| compound | symmetry | case | functional | result | lab value |
|---|---|---|---|---|---|
| tungsten disulfide (WS₂) | P6₃/mmc | 2D sheet, 3L | MS2 | conduction-band effective mass 0.57 m_e | - |
| boron arsenide (BAs) | P-6m2 | 2D sheet, 4L | HSE06@PBE | calculated lowest direct band-gap energy E_dir 1.013 eV | bulk BAs (zinc blende, F-43m): smallest direct gap = 4.12 eV (300 K, spectroscopic ellipsometry) |
| Al₂PAs | P3m1 | In incorporated on the Al sublattice (In_Al) (next to 3 As and 1 P), 1 out of 18 | PBEsol | substitutional energy 0.7 eV | - |
| scandium oxysulfide (Sc₂O₂S) | P6₃/mmc | neutral O vacancy defect (Vac_O), 30 atoms/cell | PBE | calculated widest band gap in the vicinity of the Fermi level 1.377 eV; calculated E_gap (HOMO-LUMO) 0.611 eV | - |
| In₂Ga₃As₅ | C2 | - | PBEsol | B_0 59 GPa | - |
| indium disilicate (In₂Si₂O₇) | C2/m | - | PBEsol | cell length a 6.634 Å; cell length b 8.658 Å; c-axis length 4.732 Å | a = 6.626, b = 8.604, c = 4.707 Å (single crystal, 300 K, single-crystal X-ray diffraction, on the paper's own axes) |
| Zr2NbCN2 | Imm2 | - | SevenNet-l3i5 (machine-learned potential) | lowest zone-center optical phonon frequency (negative if imaginary) 125.7 cm^-1 | - |
| Si3Ge2Sn | P3m1 | Sb substituting for Sn, 1 in 4 | PBEsol | cell length a 4.020 Å; c-axis length 9.873 Å; doped-site bond distance d_avg, averaged over the 4 nearest neighbours 2.609 Å; atomic volume change ΔΩ/Ω_0 -0.057 % | - |